DFT results

Within SevenNet-l3i5 (machine-learned potential), hcp Nb (P63/mmc) is found to have a V/N of 19 Å3/atom. In experiments on Nb (Im-3m), the volume is 18.07 Å³/atom (diffraction).